Simulation summary

Calculations on Y2TaNbO8 (P1) with LDA yield a hole effective mass mh* harmonically averaged over directions of 1.771 m₀. With HSEsol, we obtain for the (10-10) surface of zinc monoxide (film thickness 11.2 Å) (remark: doubtful: differences from other cells or methods may come from unequal k-meshes, smearings or other settings) a calculated bandgap of 2.42 eV. Experiment gives bulk ZnO (P63mc) a band gap of 3.24 eV (powder, diffuse reflectance). With PBEsol, we obtain for the (110) surface of full-Heusler FeCo2In (film thickness 4.2 Å) a mean NN distance of 2.401 angstrom, a film thickness measured between the outermost atomic centers of 2.972 angstrom and a shortest nearest-neighbor distance of 2.313 angstrom. Calculations on Sr2CoNiO5 (P4/mmm, no. 123) with SevenNet-0 (machine-learned potential) yield an elastic stiffness c44 of 32.88 GPa, an isotropic Poisson ratio (VRH) of 0.323, a polycrystalline longitudinal sound velocity of 5.314 km s⁻¹, an isotropic aggregate VS of 2.718 km s⁻¹ and a Debye characteristic temperature from elastic data of 387.8 K. Calculations on the (110) surface of L10 iron platinum (P4/mmm, no. 123) (film thickness 7.6 Å) with PBE yield a N(E) within ~0.2 eV of EF of 1.092 states/eV per atom and a largest on-site spin moment of 3.006 μ_B. With MACE-MPA-0+D3(BJ) (machine-learned potential), we obtain for La2AlGaO6 (R-3, no. 148) an E_f of -3.26 eV per atom. With PBEsol, we obtain for In2GaAlAs3P (Cm, no. 8) a shear modulus (VRH average) of 34.62 GPa, a Young's modulus (Voigt–Reuss–Hill average) of 88.31 GPa, a mixing energy relative to In2GaAlAs4 and In2GaAlP4 in the Cm structure of 5.078 meV atom⁻¹, an isotropic Poisson ratio (VRH) of 0.275, an empirically predicted hardness HV of 5.227 GPa and a polycrystalline longitudinal sound velocity of 4.771 km s⁻¹. Calculations on scandium sesquioxide (R-3c, no. 167) with PBEsol yield a shear modulus (VRH average) of 84.85 GPa, a Young's modulus (Voigt–Reuss–Hill average) of 221.0 GPa, an elastic stiffness c11 of 326.3 GPa, an elastic stiffness c12 of 161.0 GPa, an elastic stiffness c13 of 118.7 GPa and an elastic stiffness c33 of 254.4 GPa. In experiments on Sc2O3 (Ia-3), the Young's modulus is 221 GPa. In experiments on Sc2O3 (cubic, Ia-3), the shear modulus is 90 GPa (293 K). With PBE, we obtain for the (010) surface of SnSiO4 (Cmmm) (12.9 Å film) an ionisation energy of 7.09 eV. With PET-OMat-S (machine-learned potential), we obtain for Te_S^× in Cd4SSeTe2 (R3m, no. 160) (relative to the pure elements, supercell of 32 atoms) a formation energy of 0.23 eV. Calculations on Al3InP4 (P-43m, no. 215) with WC (remark: doubtful: it includes the strain energy of another functional's geometry) yield an E_f of -0.48 eV per atom. With LDA, we obtain for niobium(IV) chloride (C2/m, no. 12) (remark: doubtful) a hole effective mass mh* harmonically averaged over directions of 7.620 m₀.